1. FeCo2Si6 (P-3m1): r2SCAN DOS near EF (about ±0.2 eV) 0.484 states/eV per atom
2. PdNi3Ge2Si2 (Pm), (001) in-plane biaxial strain of -1%: PBE maximum distance from Si to its first-shell neighbors 2.832 angstrom, ε⊥ (normal to the (001) plane) 1.145 %
3. ScPb2TaO6 (Pmm2): mBJ electron band mass 0.39 m_e
4. ZnSnN2 (P3m1): MACE-MPA-0 (machine-learned potential) lowest q = 0 optical phonon frequency ν_opt (minus sign if imaginary) 79.34 1/cm
5. ordered Ga0.5Al0.5BN2 (Amm2), +1% axial strain in the [100] direction: SevenNet-l3i5+D3(BJ) (machine-learned potential) E(ε) − E(0) 1.166 meV/atom, uniaxial tensile stress (negative in compression) 4.458 GPa
6. ordered GaSb0.5As0.5 (P3m1): HSEsol (remark: doubtful: the step to a band edge, which was taken from another method's bands, may not hold here) theoretical energy gap 0.00 eV [experimental value: GaSb0.5As0.5 (alloy, F-43m): band gap 0.81 eV]
7. ordered Cd0.75Hg0.25S0.5Se0.5 (Pmm2), (100) in-plane biaxial strain of +1.5%: PBE+D3(BJ) E(ε) − E(0) 2.971 meV/atom, ⟨σ∥⟩ (tension positive) 1.151 GPa
8. cubic spinel cadmium indate, (001) in-plane biaxial strain of +1.6%: PET-MAD-S 1.6 (machine-learned potential) cell volume per atom 14.0 Å^3/atom [experimental value: unstrained CdIn2O4 (Fd-3m): volume 13.75 Å³/atom (diffraction)]
9. SnGe5Si10 (P1): HSE06@PBE theoretical direct gap Eg,dir 1.092 eV
10. CsRbMgSe2 (cesium rubidium magnesium selenide) (P-4m2): PBEsol reciprocal of the direction-averaged inverse hole effective mass 2.285 m_e, Voigt–Reuss–Hill shear modulus 9.64 GPa, Young's modulus (Voigt–Reuss–Hill average) 25.58 GPa, C11 33.10 GPa, C12 23.93 GPa
11. GaAlS3 (gallium aluminum sulfide) (Cc), (001) in-plane biaxial strain of +1.5%: PBE theoretical energy gap 2.29 eV
12. NaBiO2 (sodium bismuth oxide) (R-3m): PBE electron band mass 0.34 m_e